DFT results

PET-OMat-S (machine-learned potential) predicts that Y4HfC4N (I4/m) has a V/N of 15.2 A^3/atom.
DFT-PBEsol predicts that V3Co5 (Cmmm) has a V/N of 10.9 A^3/atom.
DFT-r2SCAN gives Cr5NiS8 (P-1) (remark: not the ground state; doubtful) a V/N of 16.8 A^3/atom.
r2SCAN+SOC predicts that NbPtGe (Pnma) has a V/N of 16.0 A^3/atom.
DFT-PBEsol predicts that La2Fe2SiGe3 (Pm) has a V/N of 18.3 A^3/atom.
Stillinger-Weber (force field) predicts that mercury sulfide (HgS) (P42/mnm) has a V/N of 27.1 A^3/atom. When HgS (F-43m) is measured, the volume is 25.05 Å³/atom (diffraction).
PET-OMAD-S (machine-learned potential) predicts that Cs2Se (Fdd2) has a V/N of 45.5 A^3/atom.
DFT-r2SCAN predicts that Ca6ZnAl (I4/mmm) has a V/N of 33.9 A^3/atom.
rev-vdW-DF2 gives TaW2S4Te2 (Cm) a V/N of 20.9 A^3/atom.
DFT-HSE06 gives IrPdPtAgO6 (R3) a V/N of 11.4 A^3/atom.
rVV10 gives ZnPS3 (P-1) a V/N of 21.6 A^3/atom.
MACE-MPA-0 (machine-learned potential) gives ordered Ba0.5Sr0.5S6 (C2) a V/N of 28.7 A^3/atom.
DFT-PBEsol predicts that Mg2Zn3Ga4 (Fmmm) has a V/N of 17.0 A^3/atom.
DFT-r2SCAN predicts that In4GaP3As2 (Imm2) has a V/N of 25.6 A^3/atom.
DFT-r2SCAN gives CsF2 (I4/mmm) a V/N of 21.2 A^3/atom.
HISS predicts that ordered PbTe0.5Se0.5 (Pmmm) has a V/N of 31.7 A^3/atom.
DFT-r2SCAN gives CuSi2P3 (Cm) a V/N of 17.9 A^3/atom.
DFT-PBEsol predicts that Ba4CaZn (P4/mmm) has a V/N of 46.1 A^3/atom.
PET-OMat-S (machine-learned potential) gives Fe2CoNi5 (Cmmm) a V/N of 11.0 A^3/atom.
SevenNet-0 (machine-learned potential) predicts that TlCdSb (Pnma) has a V/N of 30.4 A^3/atom. Experimentally, it has a volume of 28.34 Å³/atom (diffraction).
r2SCAN+SOC predicts that V6Mo (C2/m) has a V/N of 13.6 A^3/atom.
DFT-HSE06 gives Ti6O2N (P42/mnm) a V/N of 12.0 A^3/atom.
DFT-HSE06 gives Pb3ZnSSe3 (Amm2) a V/N of 28.1 A^3/atom.
DFT-r2SCAN predicts that MgYCo3Cu (R3m) has a V/N of 14.6 A^3/atom.
vdW-DF3-opt2 predicts that Cd2HgS3 (Imm2) has a V/N of 25.7 A^3/atom.
DFT-r2SCAN gives TiNi2Al5 (I4/mmm) a V/N of 13.7 A^3/atom.
HSE06+D3(BJ) predicts that Al2Te2S3 (C2/m) has a V/N of 23.9 A^3/atom.
DFT-PBEsol predicts that YbNi2P2 (I4/mmm) has a V/N of 13.4 A^3/atom.
PET-OMat-S (machine-learned potential) gives PtIn5 (P21/m) a V/N of 24.6 A^3/atom.
DFT-PBEsol predicts that V3Ir2 (Fmmm) has a V/N of 13.3 A^3/atom.
DFT-PBEsol predicts that TiTaPt2AlCu3 (Pmm2) has a V/N of 14.1 A^3/atom.
DFT-PBEsol gives Mg6YSc3Co4 (Cm) a V/N of 19.3 A^3/atom.